| compound | symmetry | case | experimental value | functional | mean atomic volume [Å3/atom] |
|---|---|---|---|---|---|
| sillimanite (Al2SiO5) | - | +1% uniaxial strain along [001] | unstrained Al2SiO5 (Pnma): volume = 10.38 Å³/atom (298 K, diffraction) | PBEsol | 10.5 |
| titanium vanadium carbide (TiVC2) | No. 166 | -2% biaxial strain in the (11-20) plane | - | GFN1-xTB (tight binding) | 8.9 |